With optB88-vdW, we obtain for W4Se5Te3 in No. 8 a harmonic average of the effective mass of holes over crystal directions of 0.934 m0. Calculations on Li2SbNbO6 in R-3 (-1% uniaxial strain along [11-20]) with PBEsol yield a mean transverse strain ε_trans of 0.231 %. With PBE, we obtain for zeta-FeZn13 (+1.5% shear strain between [100] and [010]) a DOS within ~0.4 eV of EF of 0.295 states/eV per atom. Calculations on Pb2ZrRuO6 in P4/mmm with LDA yield a DOS within ~0.2 eV of EF of 0.414 states/eV per atom, an electron spin polarization in an energy window around EF of -3.59 % and a largest atomic spin magnetic moment of 0.884 μ_B. Calculations on Y2Fe15Al2 in No. 166 with PBE yield a volume of 13.3 A^3/atom. With HSE06@PBE, we obtain for BaAl2ZrO6 in No. 155 a theoretical direct band gap of 4.988 eV. Calculations on BaSeO4 in No. 216 with PBE0@PBE yield a theoretical energy gap of 6.11 eV. Calculations on SnZrO3 in No. 160 (+1% biaxial strain in the (0001) plane, other dimensions held) with PBEsol yield an εs of 25.8. With PBEsol, we obtain for MnCr2O4 in No. 216 a theoretical density of 5.055 g/cm³, a mean nearest-neighbour distance of 1.989 Å, an a of 8.368 Å and a mean Cr-site bond distance (CN = 6) of 1.988 Å. As measured, MnCr2O4 (cubic, Fd-3m) has a density of 4.97 g/cm³ (293 K). With LDA, we obtain for rock-salt AgCl in No. 225 a volume of 19.4 A^3/atom. Measurements on AgCl (Fm-3m) find a volume of 21.33 Å³/atom (diffraction). With GFN1-xTB (tight binding), we obtain for B3NPAs in No. 8 a lowest zone-centre optic mode frequency (negative when imaginary) of 126.8 cm-1. Calculations on Zn3MoN4 in No. 4 with PBEsol yield a volume of 12.3 A^3/atom. In experiments on Zn3MoN4 (Pmn21), the volume is 12.33 Å³/atom (295 K, diffraction). With PBE, we obtain for zircon-type ZrSiO4 a theoretical energy gap of 4.62 eV. In experiments on it, the band gap is 6.5 eV (body-centred tetragonal, approximate experimental value). With LDA, we obtain for TaCu in P-6m2 a volume of 14.4 A^3/atom. Calculations on Au7Ag in No. 47 (+1.5% uniaxial strain along [001]) with PBEsol yield an a of 2.871 Å, a cell parameter along the b axis of 5.752 Å, a c-axis lattice parameter of 8.215 Å, a theoretical density of 18.20 g/cm³, a mean nearest-neighbour distance of 2.869 Å and a shortest Ag–neighbor distance in the first coordination shell of 2.871 Å. Calculations on TiNbCN in R3m with PBE yield an a of 3.085 Å, a c-axis lattice parameter of 15.25 Å, a theoretical density of 6.611 g/cm³ and a mean nearest-neighbour distance of 2.165 Å. With LDA, we obtain for Ga5AlN6 in No. 157 (+2% uniaxial strain along [11-20]) an electron effective mass m* of 0.18 m0. With PBE, we obtain for La2RuVO6 in No. 123 (at 7.5 GPa) an electron spin polarization in an energy window around EF of 61.43 %. With PBE, we obtain for La2MnAlO6 in No. 123 (remark: doubtful) a total magnetic moment per atom of 0.35 Bohr magnetons per atom. Calculations on Ta2NbWSe8 in No. 2 with PET-MAD-S 1.6 (machine-learned potential) yield a volume of 22.1 A^3/atom. With GFN1-xTB (tight binding), we obtain for GeSi5 in C2/m (+3.6% biaxial strain in the (100) plane) an energy difference ΔE with respect to the unstrained lattice of 23.61 meV per atom and an average in-plane normal stress (+ tensile, − compressive) of 4.426 GPa. With PET-MAD-S 1.6 (machine-learned potential), we obtain for perovskite CsCdF3 a polycrystalline P-wave velocity of 4.174 km s⁻¹, a polycrystalline shear wave velocity of 2.183 km s⁻¹ and a Debye temperature from elastic wave velocities of 277.9 K. As measured, it has a longitudinal speed of sound of 4.226 km/s (perovskite (cubic), 298 K, Hill average from single-crystal constants, ultrasonic pulse) and a Debye temperature of 284.2 K (perovskite (cubic), 298 K, from elastic constants, from room-temperature elastic constants, Hill average). Calculations on Sc2Se2Te in No. 160 (-1.5% biaxial strain in the (0001) plane) with HSE06 yield a theoretical direct band gap of 1.586 eV. Calculations on AgMgHBr2 in No. 10 with PBEsol0 yield a theoretical direct band gap of 4.774 eV.